DFT results

Crystal	Space group	System	lab value	Theory	Theoretical band gap [eV]
Cu<sub>2</sub>AgB	No. 160	-	-	HSE06	0.00
InAlTe2	Cm	-	-	HSE06	0.79
Zn<sub>3</sub>CdO<sub>8</sub>	No. 148	-	-	WC	2.05
BN	Fmm2	+5.4% shear strain between [001] and [010]	unstrained BN (hexagonal, P63/mmc): band gap 6.4 eV (approximate)	GLLB-SC	6.14
HfTiPd<sub>2</sub>W<sub>2</sub>	No. 44	-	-	HSE06	0.00
lanthanum tantalate	No. 36	-2.4% equibiaxial strain in (010)	-	HSE06	5.11
LiHg<sub>2</sub>AlSe<sub>4</sub>	No. 82	+3% equibiaxial strain in (110)	-	HSE06	1.56
Ba<sub>2</sub>CaO<sub>3</sub>	No. 71	-	-	HSE06	3.49
MgAuZn<sub>2</sub>Se<sub>4</sub>	No. 121	-1.2% equibiaxial strain in (001)	-	HSE06	0.00
rubidium niobate	No. 160	-	-	r²SCANh	3.80
CsRb<sub>2</sub>InBr<sub>3</sub>Cl	No. 6	+1.6% equibiaxial strain in (001)	-	sX-LDA	3.60
SrCuSeF	No. 129	ε_[110] = +2%, uniaxial	SrCuSeF (P4/nmm): band gap 2.8 eV (film, UV-vis-NIR optical transmission)	HLE17	2.22
Al6PAs5	P-4m2	at 4 GPa	-	GW (G0W0@r²SCAN)	2.11
SrMg<sub>2</sub>Ti<sub>2</sub>O<sub>7</sub>	No. 44	pressurized to 12 GPa	-	HSE06	3.63
ScAlN<sub>2</sub>	No. 12	-	-	HSE06	2.66
Ca<sub>3</sub>Pd<sub>6</sub>Sn<sub>2</sub>Pb	No. 12	-	-	BEEF-vdW	0.00